Q: What does PBEsol give for InLi5O4 (C2/m, monoclinic)?
A: The formation enthalpy is -1.76 eV per atom.

Task: estimate the r2SCAN result for Au2InAsS4 (P1, triclinic).
Answer: θD^el 135.3 K

Q: What does r2SCAN give for IrTa2 (I4/mcm, tetragonal)?
A: The density of states N(E) averaged over approximately EF ± 0.2 eV is 0.820 states/eV per atom, the unscreened plasma energy averaged over polarisation directions is 3.328 eV, the ab-plane unscreened plasma frequency is 3.235 eV, the c-axis unscreened plasma energy is 3.508 eV, the orientation-averaged ρλ product is 13.64 10⁻¹⁶ Ω m² and the basal-plane ρλ is 14.34 10⁻¹⁶ Ω m².

Task: estimate the LDA result for AlWCo2 (P4/mmm, tetragonal).
Answer: θD^el 522.1 K

Task: estimate the HSE06 result for MgZnO2 (Pmmn) (+1.5% biaxial strain in the (100) plane, other dimensions held).
Answer: calculated Eg^dir 4.456 eV
Experimentally, MgZnO2 (alloy, P63mc) has a band gap of 4.5 eV (film).

Task: estimate the r²SCAN+SOC result for Pd2KP2 (I4/mmm, tetragonal).
Answer: mean atomic volume 21.5 Å3/atom

Q: What does rev-vdW-DF2 give for Al3W3Nb2TaTi3 (Cmm2, orthorhombic)?
A: The density of states N(E) averaged over approximately EF ± 0.4 eV is 0.585 states/eV per atom.

Task: estimate the r2SCAN result for SnZn4Te5 (P3m1).
Answer: mean atomic volume 31.4 Å3/atom

Task: estimate the MS0 result for Ag3CuBr4 (P-43m, cubic).
Answer: mean atomic volume 28.4 Å3/atom

Task: estimate the PET-OMat-S (machine-learned potential) result for TiHf2Zr3Ge2Si (Amm2, orthorhombic).
Answer: aggregate shear-wave velocity VS 2.866 km s⁻¹ and θD^el 354.6 K

Task: estimate the PET-OMat-S (machine-learned potential) result for Ca3Zn3BiP2H3 (R3) (remark: without LO-TO splitting).
Answer: highest optical phonon frequency at Γ 1241 1/cm

Q: What does HSE06+D3(BJ) give for VNO2F6 (Cmmm) (at 4 GPa) (remark: without LO-TO splitting)?
A: The highest optical phonon frequency at Γ is 2540 1/cm.

Q: What does PBEsol give for Ni3MnS4 (P-43m, cubic) ((110) plane strained biaxially by -2.25%)?
A: The mean atomic volume is 15.9 Å3/atom.

Task: estimate the vdW-DF-cx result for SnTaZrSe6 (P3m1, trigonal).
Answer: formation enthalpy -0.80 eV per atom

Q: What does r2SCAN give for CsCl-type CuPd?
A: The electron-phonon resistivity at 300 K is 3.7 μΩ-cm.
Experimentally, CuPd (Pm-3m) has a resistivity of 5.48 μΩ cm (polycrystal, 295 K, resistometry).

Q: What does r2SCAN give for Pb3TeO4I2 (Amm2, orthorhombic) (remark: without LO-TO splitting)?
A: The highest optical phonon frequency at Γ is 582 1/cm.